DFT results

rVV10 run on gadolinium monosilicide (space group Pnma) finished: formation energy = -0.72 eV per atom
G0W0 from r2SCAN run on cubic rubidium hexabromostannate, after r2SCAN+rVV10 structural relaxation finished: calculated least direct gap = 3.56 eV
optB86b-vdW run on calcium iodide (space group P-3m1) finished: volume = 39.7 Å³ per atom
HSEsol run on cesium copper sulfide CsCuS6 (space group P-1) finished: calculated least direct gap = 2.20 eV; vs expt.: band gap = 2.2 eV
OFR2 run on L21 Ni2HfGa finished: volume = 13.5 Å³ per atom; vs expt.: volume = 13.81 Å³/atom (diffraction)
PBE+D3 run on zinc-blende ZnS (space group F-43m) finished: electronic permittivity = 5.93; vs expt.: electronic permittivity = 5.07 (zincblende)
PBEsol run on 2H-MoSe2 (space group P63/mmc) finished: static dielectric constant = 13.8; vs expt.: static permittivity = 20 (in the basal plane)
optB86b-vdW run on zinc-blende BP (space group F-43m) (remark: without LO-TO splitting) finished: highest zone-center phonon = 801 cm⁻¹; vs expt.: highest zone-centre phonon = 794 cm⁻¹ (zinc blende, 300 K, Raman scattering)
r2SCAN+rVV10 run on spinel zinc thiochromite (space group Fd-3m) (remark: the highest of several; with HSE06's ε∞) finished: LO phonon at Γ = 399 cm⁻¹
vdW-DF2 run on tetraindium tritelluride (space group Pnnm) finished: calculated band gap = 0.06 eV; vs expt.: band gap = 0.48 eV (In4Se3 type, orthorhombic, direct)
revPBE run on tetragonal potassium bifluoride (remark: the highest polar mode's) finished: TO phonon at Γ = 1344 cm⁻¹
PBE+D3 run on FeSiO3 (space group Pbca) (remark: D3 may have made this false; it relaxed far from the starting structure) finished: volume = 11.4 Å³ per atom; vs expt.: volume = 10.94 Å³/atom (297 K, diffraction)
PBEsol run on CsBa2SnS4Cl (space group P21/c) finished: formation energy = -1.60 eV per atom
r²SCAN run on Rb2AgVS4 (space group Fddd) finished: formation energy = -1.14 eV per atom
r2SCANh run on BaFe2Se3 (space group Pnma) finished: spin moment of Fe = 3.35 μB; vs expt.: ordered moment = 2.8 μB (orthorhombic Pnma, powder, for Fe, neutron scattering)
r2SCAN+D4 run on chalcopyrite copper aluminum disulfide finished: isotropic shear modulus = 38.2 GPa, isotropic Young's modulus = 101 GPa, isotropic Poisson's ratio = 0.316, elastic constant C11 = 121 GPa, elastic constant C12 = 72.9 GPa, elastic constant C13 = 76.7 GPa